compound; space group; method; calculated band gap [eV]; measured
trigonal K2ZrAs2O6; P-3m1; HSE06; 4.72; -
tetragonal La2NiIn8; P4/mmm; r²SCAN; 0.00; -
BaMnAlF7; C2/c; r²SCAN+U; 4.97; -
triclinic C15H19NO2S; P-1; HSE06; 2.54; -
triclinic Ca2La2MgTi3O12; P1; HSE06; 3.81; -
AST zeolite silica; Fm-3m; HSE06; 7.28; SiO2 (P3221): optical gap 8.5 eV (the onset of absorption, not the exciton's peak, at 80 K, by optical absorption, on a single crystal)
tetragonal YNiRu2C; P4/mmm; r²SCAN; 0.00; -
triclinic C9H6N2S; P-1; r²SCAN+rVV10; 2.02; -
monoclinic C14H14CdN2O5S2; C2/c; HSE06; 4.16; -
monoclinic BaAlNbO5; C2/c; HSE06; 4.48; -
C10H10CuN4O6; P21/c; HSE06; 3.75; -
rhombohedral La2Rh2Zn15; R-3m; r²SCAN; 0.00; -
monoclinic gadolinium pyrogermanate (Gd2Ge2O7); C2/m; HSE06; 5.75; -
rhombohedral Rb3AuTe2; R-3c; r²SCAN+rVV10; 2.40; -
monoclinic CuReBr6; C2/m; HSE06; 0.43; -
cubic Fr2AgScCl6; Fm-3m; HSE06; 4.92; -
monoclinic Ba2CoIr3O12; C2/m; HSE06; 0.00; -
tetragonal Rb2BrF; P4/nmm; HSE06; 5.57; -
orthorhombic C4H12AlF5N10; Fdd2; HSE06; 5.72; -
orthorhombic K2CaCuCl5; Cmc2_1; HSE06; 4.14; -
monoclinic WP4O12; C2/m; HSE06; 2.16; -
monoclinic CsRb2Cu2Cl6; C2/m; HSE06; 0.08; -
tetragonal Sr2CoScAsO3; P4/nmm; HSE06; 0.00; -
Rb2PaI5Br; I4mm; HSE06; 3.23; -
tetragonal Ba6Fe8S15; I4/m; HSE06; 1.16; -
monoclinic AgPdNpO6; C2/c; HSE06; 0.95; -
orthorhombic NbSbO4; Pna2_1; GW (G0W0@r²SCAN); 4.15; band gap 3.1 eV (powder)
tetragonal Mg30NiCoO32; P4/mmm; r²SCAN+U; 3.63; -
rhombohedral Li4BaAs2; R-3m; r²SCAN; 1.02; -
RbAgSbCl6; P312; HSE06; 0.95; -
monoclinic uranyl divanadate (U2V2O11); P2_1/c; r²SCAN; 2.48; -
tetragonal MgMo4Ir5; P4/mmm; r²SCAN; 0.00; -